Calculated properties

Task: estimate the HSEsol result for In2AlP3 (Cmc21).
Answer: computed direct band gap 2.154 eV

Task: estimate the HSE06 hybrid DFT result for BeAl2Te3Se (P1) (+3% uniaxial strain along [100], other dimensions held).
Answer: computed direct band gap 2.478 eV

Task: estimate the B3PW91 result for PbSrBa2Se4 (P2/m).
Answer: computed direct band gap 3.366 eV

When unstrained Y2O3 (Ia-3) is measured, the band gap is 5.8 eV.
Task: estimate the r2SCAN meta-GGA result for A-type Y2O3 (P-3m1) (+2.25% uniaxial strain along [1-100]).
Answer: computed direct band gap 5.120 eV

Task: estimate the MS1 result for TlAlPAs (R3m).
Answer: computed direct band gap 0.310 eV

Q: What does HSE06 hybrid DFT give for K2CdSiTe4 (I-42m) (+2.4% shear strain between [110] and [001])?
A: The computed direct band gap is 1.875 eV.

Q: What does r2SCAN meta-GGA give for Al2B3N5 (I-4m2)?
A: The computed direct band gap is 3.879 eV.

Task: estimate the HISS result for In6P3AsSb2 (P3m1) (-1.5% uniaxial strain along [1-100], other dimensions held).
Answer: computed direct band gap 0.339 eV

Q: What does HSE03 give for Sc2AgP2O (C2/m) (on the lattice of La2AgP2O)?
A: The computed direct band gap is 0.905 eV.

Task: estimate the HSE06 hybrid DFT result for RbC (P-62m).
Answer: computed direct band gap 4.653 eV

Measurements on Li3Sb (Fm-3m) find a smallest direct gap of 3.1 eV (film, optical).
Q: What does r²SCAN+D3(BJ) give for Li3Sb (Fm-3m) (+3% biaxial strain in the (001) plane)?
A: The computed direct band gap is 2.815 eV.

Q: What does r2SCAN meta-GGA give for GaIn5As3PSb2 (P1) (remark: doubtful: the gap is so narrow that the bands may be crossed or inverted)?
A: The computed direct band gap is 0.053 eV.

Q: What does DD-RSH-CAM give for CaBa2SeO6 (Fm-3m)?
A: The computed direct band gap is 5.986 eV.

Task: estimate the PBEsol+D3 result for Cs2SrCl4 (I4/mmm).
Answer: computed direct band gap 5.094 eV

In experiments on unstrained CuBS2 (I-42d), the band gap is 3.61 eV (powder, UV-Vis diffuse reflectance).
Task: estimate the r²SCAN+D3(BJ)-ATM result for CuBS2 (I-42d) (+2.25% biaxial strain in the (100) plane).
Answer: computed direct band gap 2.089 eV

Task: estimate the HSE06 hybrid DFT result for HgCdMg2Te4 (P3m1) (+1% biaxial strain in the (0001) plane).
Answer: computed direct band gap 1.291 eV, E(ε) − E(0) 1.510 meV atom⁻¹ and ⟨σ_∥⟩ (tension positive) 0.694 GPa

Q: What does GW (G0W0@HSE06) give for GaSc3O6 (P-3m1)?
A: The computed direct band gap is 4.655 eV.

Q: What does HSE06 hybrid DFT give for RbKAuAs (P21/m) (-2.25% biaxial strain in the (010) plane, other dimensions held)?
A: The computed direct band gap is 1.581 eV.

Q: What does PBEsol+D3(BJ) give for C2ClNO (P-1) (at 3 GPa)?
A: The computed direct band gap is 2.628 eV.

Experimentally, unstrained CeO2 (cubic fluorite, Fm-3m) has a smallest direct gap of 3.27 eV (powder, UV-vis absorption).
Task: estimate the HSEsol result for ceria (CeO2) (-0.8% biaxial strain in the (001) plane).
Answer: computed direct band gap 3.767 eV

Task: estimate the HSE06+D3 result for SiBr2Cl (C2/m) (at 1.5 GPa).
Answer: computed direct band gap 5.495 eV

Task: estimate the r2SCAN meta-GGA result for Zn3BeTe4 (P-43m) (-3% biaxial strain in the (001) plane).
Answer: computed direct band gap 2.075 eV

Q: What does HSE06 hybrid DFT give for ordered Cs0.5Rb1.5Se (P-4m2) (on the lattice of CsRb3S2)?
A: The computed direct band gap is 2.861 eV.

Task: estimate the optB88-vdW result for SnAl2BaO6 (P-3m1).
Answer: computed direct band gap 1.653 eV

As measured, PbBr2 (Pnma) has an optical gap of 3.93 eV (8 K, two-photon excitation spectroscopy).
Q: What does DFT (PBEsol) give for PbBr2 (P42/mnm)?
A: The computed direct band gap is 2.577 eV.

Task: estimate the DD-RSH-CAM result for GaInZnSe4 (I-4).
Answer: computed direct band gap 2.269 eV

Measurements on unstrained HfO2 (phase not stated) find a smallest direct gap of 5.9 eV.
Q: What does r²SCAN0 give for HfO2 (Pca21) (-4.5% uniaxial strain along [001])?
A: The computed direct band gap is 7.223 eV.

Q: What does HSE06 hybrid DFT give for ordered Ga0.5Al0.5N (Pmmn) (at 2 GPa)?
A: The computed direct band gap is 3.897 eV.

Task: estimate the HSE06+D3(BJ) result for Th3Te3H3IBr2 (Cm).
Answer: computed direct band gap 2.791 eV, hole effective mass m_h* harmonically averaged over directions 0.809 m_0, G_Hill 24.43 GPa, Young's modulus E in the Hill approximation 60.34 GPa and isotropic Poisson ratio (VRH) 0.235

Task: estimate the DFT (PBEsol) result for CsKHfF6 (P312).
Answer: computed direct band gap 6.897 eV

Task: estimate the HSE06 hybrid DFT result for CaPb2WO6 (C2/m).
Answer: computed direct band gap 3.438 eV

Task: estimate the r²SCAN+rVV10 result for Sr2InO3F (P4/nmm) (on the lattice of Ba2InO3F).
Answer: computed direct band gap 3.086 eV